Task: estimate the HSE06 hybrid DFT result for Pb3CdSn2Te6 (Amm2, #38).
Answer: volume 32.8 Å^3/atom

Q: What does HSE06 hybrid DFT give for Hf4Cr (I4/m, #87)?
A: The volume is 20.6 Å^3/atom.

Q: What does SCAN give for SrMgAl4 (P6/mmm, #191) (+2% uniaxial strain along [11-20])?
A: The volume is 22.3 Å^3/atom.

In the lab, unstrained SiO2 (P3221) shows a volume of 12.57 Å³/atom (diffraction).
Q: What does mBEEF give for β-cristobalite SiO2 (I-42d, #122) (+1% uniaxial strain along [100])?
A: The volume is 15.4 Å^3/atom.

Task: estimate the optB88-vdW result for CsLiGeF6 (P312) (+1.5% biaxial strain in the (0001) plane).
Answer: volume 17.1 Å^3/atom

Q: What does DFT (PBEsol) give for Be3ZnSe3Te (Pm, #6)?
A: The volume is 19.5 Å^3/atom.

Task: estimate the r2SCAN meta-GGA result for WMoRh6 (P-6m2).
Answer: volume 14.0 Å^3/atom

Task: estimate the r2SCAN meta-GGA result for Ca2Rh3Cd (R-3m, #166).
Answer: volume 18.9 Å^3/atom

Q: What does HISS give for CdHg4SSeTe3 (Cm)?
A: The volume is 31.3 Å^3/atom.

Q: What does LAK give for RuNiCuGa (F-43m, #216)?
A: The volume is 12.9 Å^3/atom.

As measured, Al2Cu (I4/mcm) has a volume of 14.96 Å³/atom (diffraction).
Q: What does r2SCAN+D3(BJ)-ATM+SOC give for Al2Cu (Pmmm)?
A: The volume is 14.1 Å^3/atom.

Task: estimate the r2SCAN+rVV10 result for Ba2SrNiO4 (C2/c, #15).
Answer: volume 17.2 Å^3/atom

Q: What does r2SCAN-L give for Sc2TeSe (P63/mmc)?
A: The volume is 22.5 Å^3/atom.

Task: estimate the PET-MAD-S 1.6 (machine-learned potential) result for Fr2CuAgSO3 (Cm).
Answer: volume 27.8 Å^3/atom

Q: What does PET-MAD-S 1.6 (machine-learned potential) give for ordered Cu2ZrSe1.5S1.5 (Cm, #8)?
A: The volume is 20.2 Å^3/atom.

Task: estimate the HSE06 hybrid DFT result for KLaTi2O6 (Imm2).
Answer: volume 11.8 Å^3/atom